| Formula | Symmetry | Case | Method | Remark | Volume [A^3/atom] | experimental value |
|---|---|---|---|---|---|---|
| A15 vanadium-gallium | - | spin-polarized, FM | DFT (PBE) | - | 13.8 | - |
| Cd2STe | P3m1 | - | MS2 | - | 29.5 | - |
| SnMgO2 | P4mm | - | r2SCAN+D3(BJ) | - | 17.2 | - |
| Sn$_6$C$_5$Ge | P3m1 | - | rev-vdW-DF2 | - | 18.0 | - |
| cubic argentous oxide | - | - | RPBE | - | 19.6 | volume 17.50 Å³/atom (diffraction) |
| Ru$_3$Pd$_2$Ge$_2$Si$_3$ | Cmmm | - | MACE-MPA-0 (machine-learned potential) | - | 13.7 | - |
| HgZnSe2 | P3m1 | -1% uniaxial strain along [0001] | DFT (PBE) | - | 27.5 | - |
| CdInS$_2$Cl | P2/m | - | MACE-MPA-0 (machine-learned potential) | - | 25.1 | - |
| NiCu$_2$Zn | P4/mmm | at 6 GPa | MS2 | - | 11.0 | NiCu2Zn (P4/mmm) at ambient pressure: volume 12.01 Å³/atom (diffraction) |
| InGaAsSb | Pmm2 | - | DFT-LDA | - | 27.7 | - |
| C54 titanium disilicide | Fddd | - | MACE-MPA-0 (machine-learned potential) | - | 14.0 | volume 14.14 Å³/atom (diffraction) |
| Ge2Si3 | R3m | -1.2% biaxial strain in the (0001) plane | DFT (PBE) | - | 21.2 | - |
| InGa5N6 | P31m | -2% biaxial strain in the (10-10) plane | DFT (PBEsol) | - | 11.7 | - |
| WIrO4 | Cmmm | -0.8% uniaxial strain along [010] | PET-OMat-S (machine-learned potential) | doubtful: it relaxed to a cell whose proportions differ from the given one's by over 8% | 11.5 | - |
| KYCu10 | P6/mmm | - | PET-OMAD-S (machine-learned potential) | - | 14.7 | - |
| Y$_4$Se$_3$ | R-3m | - | PET-OMat-S (machine-learned potential) | - | 25.9 | - |
| ordered Sr$_{0.5}$Ca$_{0.5}$Hf$_{0.5}$Zr$_{0.5}$O$_3$ | F-43m | - | PET-OMat-S (machine-learned potential) | - | 14.2 | - |
| WNbSiGe | Pmm2 | - | r2SCAN meta-GGA | - | 15.9 | - |
| Rb$_2$PdC$_2$ | P-3m1 | - | DFT (PBE) | - | 27.6 | volume 26.30 Å³/atom (diffraction) |
| PbZnSe$_2$ | P3m1 | at 2 GPa | CHGNet 0.3.0 (machine-learned potential) | - | 28.0 | - |
| LaOI | P4/nmm | - | PET-MAD-S 1.6+D3(BJ) (machine-learned potential) | - | 25.6 | volume 26.12 Å³/atom (diffraction) |
| beta-InGaO$_3$ | - | - | DFT-LDA | - | 11.3 | InGaO3 (P63/mmc): volume 11.42 Å³/atom (diffraction) |
| Ba$_2$ZrSnO$_6$ | Fm-3m | at 6 GPa | DFT (PBEsol) | - | 13.8 | - |
| CsCl-type TiRu | - | uniaxial strain ε = +1% along [001] | DFT (PBE) | - | 14.7 | unstrained TiRu (Pm-3m): volume 14.47 Å³/atom (diffraction) |